alpha-NaVO3 in C2/c | MS2 | ΔHf -2.4 eV per atom [experiment: formation enthalpy = -1151 kJ/mol, or -2.3868 eV/atom (298 K)]
β-cadmium tellurite | B3LYP | computed E_gap 4.2 eV [experiment: CdTeO3 (phase not stated): band gap = 3.9 eV (direct)]
Pb₂NbO₂(SeO₃)₂Cl in No. 4 | vdW-DF3-opt2 | cell volume per atom 16 Å³/atom [experiment: volume = 16.40 Å³/atom (293 K, diffraction)]
Fe₂BP₃O₁₂ in No. 176 | r2SCANh | m_spin(Fe) 4.01 μ_B
cubic caesium tin chloride in No. 221 | LAK | cell volume per atom 35 Å³/atom [experiment: volume = 33.35 Å³/atom (diffraction)]
monoclinic zinc diarsenide | vdW-DF3-opt2 | cell volume per atom 24 Å³/atom [experiment: volume = 23.29 Å³/atom (diffraction)]
delafossite copper(I) gallium oxide | r2SCAN+D3 (remark: without LO-TO splitting) | ω_max(Γ) 735 cm⁻¹ [experiment: highest zone-centre phonon = 729 cm⁻¹ (rhombohedral delafossite, Raman spectroscopy)]
Zr2Co in I4/mcm | revTPSS | ΔHf -0.2 eV per atom [experiment: formation enthalpy = -79.3 kJ/mol (by direct synthesis calorimetry)]
D022 VNi₃ | DFT (r2SCAN) | a 3.490 Å | unit-cell parameter c 7.131 Å [experiment: a = 3.54, c = 7.22 Å (diffraction)]
strontium yttrium niobate in No. 14 | r2SCAN+D3 | a 5.788 Å | lattice parameter b 5.868 Å | unit-cell parameter c 10.038 Å | lattice parameter β 125.02 deg
Sr₄V₂O₄(Se₂O₅)(SeO₃)₄ in No. 43 | B3LYP | ΔHf -1.9 eV per atom
elemental tantalum in No. 229 | PBE+D3 | magnetic moment 0.0 Bohr magnetons per atom